First-principles data

PtZr2S3Te3 in Cm, no. 8 by HSE06+D3(BJ) => formation enthalpy -1.07 eV/atom
LaPdSi in I41md, no. 109, +1.5% uniaxial strain parallel to [110] by OFR2 => density of states within about 0.2 eV of the Fermi energy 0.615 states/eV per atom, strain-induced change in total energy 1.243 meV/atom, σ_uniaxial (tensile > 0) 1.256 GPa
B19 TiPd in Pmma, no. 51 by HSE12 => atomic volume 15.3 Å^3/atom; vs measured: TiPd (Pm-3m): volume 16.08 Å³/atom (diffraction)
Zr3NbN4 in Pm-3m, no. 221, cell parameters taken from Ti3NbN4 by r²SCAN => density of states within about 0.2 eV of the Fermi energy 0.323 states/eV per atom